DFT results

hexagonal Ru$_9$Mo in P-6m2 was studied in BLYP, where its average DOS within approximately ±0.2 eV of the Fermi level equals 0.861 states/eV per atom.
Within DFT (r2SCAN), ZrAl3-type Pd$_3$In in I4/mmm (+1% uniaxial strain along [001]) (remark: doubtful: the average over energy may be far from the value at the Fermi level itself, and can even change the other way) is found to have an average DOS within approximately ±0.2 eV of the Fermi level of 0.361 states/eV per atom.
cubic perovskite BaNbO$_3$ was studied in PBEsol+SOC, where its average DOS within approximately ±0.2 eV of the Fermi level equals 0.247 states/eV per atom.
Within DFT-LDA, B19 WIr (+3.38% shear strain between [001] and [100]) is found to have an average DOS within approximately ±0.2 eV of the Fermi level of 0.570 states/eV per atom and an average electron speed at the Fermi level of 5.643 10⁵ m/s.
tetragonal LuYMg$_6$ in P4/mmm (on the lattice of LuYIn6) was studied in DFT (PBEsol) (remark: doubtful), where its average DOS within approximately ±0.2 eV of the Fermi level equals 0.857 states/eV per atom.
Within r2SCAN+SOC, monoclinic Zr$_4$N$_5$ in C2/m is found to have an average DOS within approximately ±0.2 eV of the Fermi level of 0.211 states/eV per atom.
Within DFT-LDA, monoclinic Pt$_2$Cu$_4$Al in C2/m is found to have an average DOS within approximately ±0.2 eV of the Fermi level of 0.340 states/eV per atom.
tetragonal WPd$_4$ in I4/m was studied in DFT (PBEsol) (remark: doubtful: the average over energy may be far from the value at the Fermi level itself, and can even change the other way), where its average DOS within approximately ±0.2 eV of the Fermi level equals 0.746 states/eV per atom.
Within MS0, RuPd3Ge2Si2 in P4mm is found to have an average DOS within approximately ±0.2 eV of the Fermi level of 0.190 states/eV per atom, a degree of spin polarisation around E$_F$ of 16.48 % and a largest local magnetic moment (spin contribution) of 0.563 μ_B.
Within DFT-LDA, rhombohedral hafnium disulfide (HfS$_2$) in R-3m (on the lattice of MoS2) is found to have an average DOS within approximately ±0.2 eV of the Fermi level of 0.257 states/eV per atom and an average electron speed at the Fermi level of 5.859 10⁵ m/s.
tetragonal Pt$_5$AgSe in P4/mmm was studied in HISS, where its average DOS within approximately ±0.2 eV of the Fermi level equals 0.379 states/eV per atom.
Within BEEF-vdW, monoclinic TiWNiAl$_5$ in P2 (+3% uniaxial strain along [010], other dimensions held) is found to have an average DOS within approximately ±0.2 eV of the Fermi level of 0.652 states/eV per atom, an E$_{strained}$ − E$_{unstrained}$ of 11.45 meV per atom and a stress along the uniaxial loading direction (positive for tension) of 7.930 GPa.
Within BLYP, tetragonal Ag$_2$CuSiTe$_4$ in I-42m is found to have an average DOS within approximately ±0.2 eV of the Fermi level of 0.517 states/eV per atom.
Within hybrid DFT (HSE06), tetragonal Ti$_2$CuAl$_2$ in I4mm is found to have an average DOS within approximately ±0.2 eV of the Fermi level of 0.380 states/eV per atom.
cubic Co$_7$Sn in Fm-3m was studied in DFT-LDA (remark: doubtful), where its average DOS within approximately ±0.2 eV of the Fermi level equals 1.466 states/eV per atom.
Within rSCAN, tetragonal Ti$_2$ZnGa in P4/mmm (+2.4% biaxial strain in the (001) plane) is found to have an average DOS within approximately ±0.2 eV of the Fermi level of 0.807 states/eV per atom, an average electron speed at the Fermi level of 2.621 10⁵ m/s, an E$_{strained}$ − E$_{unstrained}$ of 5.130 meV per atom and a mean in-plane stress σ$_∥$ (positive = tensile) of 2.411 GPa.
Within mBEEF, tetragonal Ti$_2$Mo$_2$Ru in I4/mmm (-1.2% uniaxial strain along [100]) is found to have an average DOS within approximately ±0.2 eV of the Fermi level of 0.463 states/eV per atom, an E$_{strained}$ − E$_{unstrained}$ of 3.208 meV per atom and a stress along the uniaxial loading direction (positive for tension) of -4.628 GPa.
Within DFT (r2SCAN), tetragonal Sr$_2$MgAg$_4$Ga$_3$ in P-4m2 is found to have an average DOS within approximately ±0.2 eV of the Fermi level of 0.497 states/eV per atom.
orthorhombic ZrV$_2$C$_2$ in Immm was studied in DFT (PBEsol), where its average DOS within approximately ±0.2 eV of the Fermi level equals 0.369 states/eV per atom.
Within DFT (r2SCAN), monoclinic In$_2$ZnSiO$_4$ in C2/m (+3% biaxial strain in the (001) plane) is found to have an average DOS within approximately ±0.2 eV of the Fermi level of 0.027 states/eV per atom, an E$_{strained}$ − E$_{unstrained}$ of 21.60 meV per atom and a mean in-plane stress σ$_∥$ (positive = tensile) of 9.232 GPa.
tetragonal lead iron tantalate (Pb$_2$FeTaO$_6$) in P4/mmm was studied in MS2 (remark: not the ground state), where its average DOS within approximately ±0.2 eV of the Fermi level equals 0.127 states/eV per atom, its degree of spin polarisation around E$_F$ equals -84.89 % and its largest local magnetic moment (spin contribution) equals 0.846 μ_B. When Pb2FeTaO6 (alloy, R3m) is measured, the ordered moment is 3.08 μB (for Fe, 10 K, neutron powder diffraction).
AlNiO3 in R3c was studied in DFT-LDA, where its average DOS within approximately ±0.2 eV of the Fermi level equals 0.376 states/eV per atom, its degree of spin polarisation around E$_F$ equals 22.85 % and its largest local magnetic moment (spin contribution) equals 0.633 μ_B.
orthorhombic Ni$_3$Cd in Pmm2 was studied in DFT (PBEsol), where its average DOS within approximately ±0.2 eV of the Fermi level equals 1.351 states/eV per atom, its average electron speed at the Fermi level equals 1.932 10⁵ m/s, its degree of spin polarisation around E$_F$ equals -50.97 %, its largest local magnetic moment (spin contribution) equals 0.388 μ_B, its MCA energy (positive for easy-axis anisotropy) equals 0.000 meV per atom and its MAE density (easy axis if positive) equals -0.005 MJ/m³.
tetragonal NpCuPO in P4/nmm (+2.4% uniaxial strain along [001]) was studied in BLYP, where its average DOS within approximately ±0.2 eV of the Fermi level equals 1.214 states/eV per atom, its degree of spin polarisation around E$_F$ equals 95.00 % and its largest local magnetic moment (spin contribution) equals 3.218 μ_B.